Simulation summary

We ran VASP (PBEsol) on SnSe, doped with 10^20.45 cm⁻³ Na, grown at 700 °C with anion share 1 and found that its log10 p (cm^-3) is 20.60, its log₁₀ of the charge carried by compensating defects in e per cm³ is 15.98 and its supersaturation Δμ is -0.211 eV.
We ran r2SCAN+rVV10 on the (110) surface plane of spinel Ge3N4 (remark: may be polar) and found that its E_surf is 2.61 J m-2.
We ran r²SCAN on trigonal B2PN (P3m1, no. 156) and found that its bulk modulus is 224 GPa.
We ran r²SCAN on tetragonal Ir5Ga4Sn2 (P4/mmm, no. 123) and found that its total magnetic moment per atom is 0.00 Bohr magnetons per atom.
We ran r²SCAN on LaNi2Si2 (I4/mmm) and found that its formation energy per atom is -0.78 eV atom⁻¹.
When the (0001) surface of TbNi3CuSn (R3m) is calculated with RPBE, the energy of carbon adsorption with the revised Perdew–Burke–Ernzerhof (RPBE) functional is 1.96 eV, the energy of oxygen adsorption with the revised Perdew–Burke–Ernzerhof (RPBE) functional is -0.45 eV and the RPBE adsorption energy difference E_ads(C) − E_ads(O) is 2.40 eV.
When the (011) surface plane of orthorhombic Zn2NI (Pnma, no. 62) is calculated with r2SCAN+rVV10, the ionization potential is 6.10 eV.
When the (001) surface of Cs3TeI (P21/m) is calculated with r2SCAN+rVV10, the E_surf is 0.14 J m-2.
When Si: silicon with 2 Pt and 2 H added, structure fcfb01 is calculated with our DFT code (PBEsol), the energy change from the start is -1.29 eV.
When orthorhombic ZnSnAs2P12 (Pnma, no. 62) is calculated with HSE, the calculated Eg is 1.63 eV.
We ran r²SCAN on tetragonal LaOCl (P4/nmm) and found that its volume per atom is 19.6 Å³/atom. As measured, it has a volume of 19.47 Å³/atom (293 K, diffraction).
We ran our DFT code (r2SCAN, Freysoldt) on Sn-doped Al20Ga26B2N48 under +2% strain and found that its (+/−) CTL depth is -0.554 eV and its effective correlation energy U_eff is 1.20 eV.
We ran our DFT code (r2SCAN) on SiGe grown at 700 °C with 23% Ge and Zn doping of 10^19 cm⁻³ (remark: in holes, at the solubility limit) and found that its common logarithm of the doping limit per cubic centimetre is 15.38.
When tetragonal MgAu2 (I4/mmm, no. 139) is calculated with r²SCAN, the volume per atom is 17.6 Å³/atom.
When the (110) surface plane of tetragonal HfTi4Te4 (I4/m, no. 87) is calculated with RPBE, the energy of hydrogen adsorption with the revised Perdew–Burke–Ernzerhof (RPBE) functional is -0.23 eV.
When rhombohedral NaInSe2 (R-3m, no. 166) is calculated with the study of doping limits (r2SCAN+rVV10, against HSE06's band edges), the p-type doping limit above the VBM is 0.30 eV and the n-type doping limit below the CBM is -0.12 eV.